DFT results

When GaIn2BSb4 (R3m) is calculated with PBE, the volume is 30.2 Å³/atom.

We ran LDA on ordered ZnS0.75Se0.25 (P3m1) and found that its volume is 19.3 Å³/atom.

Experiment gives unstrained TaNO (P21/c) a volume of 10.66 Å³/atom (diffraction). When baddeleyite-type TaNO (ε_[100] = +1%, uniaxial) is calculated with SevenNet-l3i5 (machine-learned potential), the volume is 11.0 Å³/atom.

We ran r2SCAN on K2MgF4 (I4/mmm) and found that its volume is 14.5 Å³/atom.

When Hf2N2O (C2/m) is calculated with PBEsol, the volume is 11.6 Å³/atom.

We ran PBE on HfSe2 (P42/nmc) (at 2 GPa) and found that its volume is 23.4 Å³/atom.

When NbTaV2Si4 (Pmmm) (at 8 GPa) is calculated with PET-OMAD-S (machine-learned potential), the volume is 13.5 Å³/atom.

We ran MACE-MPA-0 (machine-learned potential) on CuCr4VS8 (F-43m) (remark: not the ground state) and found that its volume is 17.8 Å³/atom.